DFT results

1. tetragonal NaBHfO4 [I-4], on the lattice of NaBTiO4: LDA+U calculated Eg (direct) 4.548 eV
2. BaLuO6Cl [P312]: DFT (PBEsol) (remark: doubtful) hole effective mass mh* harmonically averaged over directions 3.375 m_0
3. hexagonal CaAuP [P63/mmc]: MACE-MPA-0 (machine-learned potential) lowest Γ-point phonon frequency excluding acoustic modes (imaginary reported as negative) 57.70 1/cm
4. tetragonal NiZnAl [P42/mmc]: HSE06 hybrid DFT density of electronic states g(E) within roughly 0.2 eV on either side of the Fermi level 0.281 states/eV per atom, shear modulus (VRH average) 62.39 GPa, Young's modulus (Voigt–Reuss–Hill average) 158.2 GPa, elastic stiffness coefficient c11 221.9 GPa, elastic stiffness coefficient c12 33.09 GPa, elastic stiffness coefficient c13 64.97 GPa
5. L12 TaRh3: HSE06 hybrid DFT (remark: without LO-TO splitting) highest phonon wavenumber at q = 0 (without LO–TO splitting) 243 1/cm
6. tetragonal K2Li2SeTe [P4mm], +2.4% uniaxial strain along [110], other dimensions held: HSE06 hybrid DFT calculated bandgap 3.16 eV
7. tetragonal Ta2Pd [P4/nmm], +2.25% shear strain between [001] and [100]: EAM (force field) (remark: without LO-TO splitting) highest phonon wavenumber at q = 0 (without LO–TO splitting) 166 1/cm
8. rock-salt BaO [Fm-3m], +0.5% biaxial strain in the (001) plane: DFT-LDA cell volume per atom 20.5 Å3/atom
9. cubic LaYGaIn [F-43m]: DFT-LDA density of electronic states g(E) within roughly 0.2 eV on either side of the Fermi level 0.492 states/eV per atom, average Fermi velocity 4.008 10⁵ m/s
10. orthorhombic TaZrCN [Pmm2]: r2SCAN meta-GGA density of electronic states g(E) within roughly 0.2 eV on either side of the Fermi level 0.231 states/eV per atom
11. Sc4La3BiO12 [P1]: HSE06 hybrid DFT (remark: doubtful: it includes the strain energy of another functional's geometry) alloy formation enthalpy from the Cc parent compounds ScBiO3 and ScLaO3 5.192 meV per atom
12. orthorhombic La2NiZn [Amm2], +1.5% biaxial strain in the (001) plane: PET-OMat-S (machine-learned potential) lowest Γ-point phonon frequency excluding acoustic modes (imaginary reported as negative) 52.29 1/cm
13. Al3InS6 [R3]: DFT (PBEsol) cell volume per atom 18.2 Å3/atom
14. AgCuIn2SeSTe2 [P1]: r2SCAN+D4+SOC cell volume per atom 27.8 Å3/atom
15. orthorhombic In2Al2As3P [Amm2]: mBEEF (remark: doubtful: it includes the strain energy of another functional's geometry) enthalpy of formation -0.49 eV per atom
16. rhombohedral Cd5SSeTe3 [R3m]: LAK calculated Eg (direct) 0.765 eV
17. AgCuBi [F-43m]: DFT (PBEsol) cell volume per atom 20.4 Å3/atom
18. tetragonal Au2AgZn [P4/mmm], at 12 GPa: r2SCAN meta-GGA (remark: without LO-TO splitting) highest phonon wavenumber at q = 0 (without LO–TO splitting) 203 1/cm
19. Ca4SbCl5 [Immm]: evGW@r2SCAN calculated Eg (direct) 3.537 eV
20. BaZrO3 [Cmmm]: HSE06 hybrid DFT calculated Eg (direct) 4.881 eV; vs experiment: BaZrO3 (cubic perovskite, Pm-3m): smallest direct gap = 4.89 eV (UV-visible transmittance)
21. rhombohedral CdYAsSe [R3m]: HSE06 hybrid DFT calculated Eg (direct) 2.359 eV
22. layered LiMoO2 [R-3m], at 2 GPa: r2SCAN meta-GGA ΔV/V -1.099 %
23. tetragonal BaPtSi3 [I4mm]: HSE06 hybrid DFT cell volume per atom 19.4 Å3/atom
24. BiRhF6 [R-3]: RPA@r2SCAN (remark: doubtful: it includes the strain energy of another functional's geometry) enthalpy of formation -1.99 eV per atom
25. HfTi3Ga2N2 [P3m1]: r2SCAN meta-GGA phonon contribution to the basal-plane electrical resistivity at room temperature 21.73 μΩ cm, phonon contribution to the c-axis resistivity at room temperature 50.71 μΩ cm, electron-phonon coupling constant λ 0.322, electron mean free path λ (300 K) 7.200 nm
26. monoclinic KY2NbO6 [C2/m]: MGGAC (remark: doubtful) hole effective mass mh* harmonically averaged over directions 1.934 m_0
27. Ba2SrSeO6 [Fm-3m]: GW (G0W0 from r2SCAN) calculated bandgap 5.12 eV
28. InAlS3 [R32]: r2SCAN meta-GGA cell volume per atom 19.7 Å3/atom
29. tetragonal CaRuAl2 [P4/mmm]: SOGGA11 elastic stiffness coefficient c13 37.03 GPa, elastic stiffness coefficient c33 103.4 GPa, elastic stiffness coefficient c44 51.39 GPa, isotropic Poisson ratio (VRH) 0.205, polycrystalline longitudinal sound velocity 5.780 km/s, aggregate shear-wave velocity VS 3.520 km/s
30. rhombohedral RbAg2YCl6 [R-3], on the lattice of KAg2YCl6: DFT-LDA calculated bandgap 2.87 eV
31. monoclinic Mg6Hf2ZrIn3 [C2/m]: DFT (PBEsol) cell volume per atom 20.7 Å3/atom
32. orthorhombic In6P2As3Sb [Pmm2]: DFT (PBEsol) shear modulus (VRH average) 26.88 GPa, Young's modulus (Voigt–Reuss–Hill average) 69.54 GPa, isotropic Poisson ratio (VRH) 0.294, HV (empirical estimate) 4.059 GPa, polycrystalline longitudinal sound velocity 4.134 km/s, aggregate shear-wave velocity VS 2.234 km/s